crystal  symmetry  system  method  result  measured
PBrCl4  P4/nmm  -  HSE06  computed band gap 3.38 eV  -
InVO4  Cmmm  -  r2SCAN  atomic volume 11.2 Å³ per atom  InVO4 (Cmcm): volume = 13.53 Å³/atom (diffraction)
BaC2  R-3m  -  r2SCAN  formation energy per atom 0.28 eV/atom  BaC2 (I4/mmm): formation enthalpy = -18 kcal/mol (298 K)
MoIrO5  P2_1/c  -  r2SCAN+rVV10  density 7.33 g/cm3; signed distance to the hull of all other phases (positive above) 78 meV per atom; atomization energy per atom 5.52 eV/atom; DOS at the Fermi level 0.16 per eV per atom  -
Nb4K2O11  P1  -  PBEsol  density 4.90 g/cm3; signed distance to the hull of all other phases (positive above) 21 meV per atom  -
IrNiMnScY  Pbcm  -  r2SCAN  density 7.95 g/cm3; signed distance to the hull of all other phases (positive above) 83 meV per atom; atomization energy per atom 5.17 eV/atom; DOS at the Fermi level 0.60 per eV per atom  -
FeRbO2  P6_322  -  r2SCAN+U  highest magnetic moment on any atom 3.65 μB; magnetization 0.00 T; lowest energy among non-FM spin configurations, referenced to FM -351 meV per magnetic atom  FeRbO2 (Pbca): ordered moment = 3.925 μB (for Fe, neutron powder diffraction)
TiC10  Cmmm  -  r2SCAN  G 138 GPa; E-modulus 336 GPa  -
Ac5Ge8  C2/c  -  HSE06  computed band gap 0.00 eV  -
Ga6B  C2/m  -  r2SCAN  atomic volume 17.4 Å³ per atom  -
Co3NiIr5Pt  Pm  double counting: fixed, bands: pbesol, kelvin: 600  PBEsol+DMFT at 600 K with a fixed double counting  percentage of magnetic-ion-derived states at the poorer edge of the DMFT gap Eg, reported as 0 if Eg is zero or set by a wide band 0.00 %  -
MoZnN2  P6_3/mmc  -  r2SCAN  atomic volume 9.9 Å³ per atom  -
Zn3Hf  Cmcm  -  r2SCAN  density 9.91 g/cm3; signed distance to the hull of all other phases (positive above) 5 meV per atom; atomization energy per atom 2.93 eV/atom; DOS at the Fermi level 0.34 per eV per atom  -
Zn2SnO6C  P-1  -  r2SCAN+rVV10  computed lowest direct bandgap 1.96 eV  -
Bi2Au3Cs3  C2/c  -  r2SCAN  computed band gap 1.44 eV  -
Mn4Pd3Zn  Pmmm  -  r2SCAN  bulk modulus B0 126 GPa  -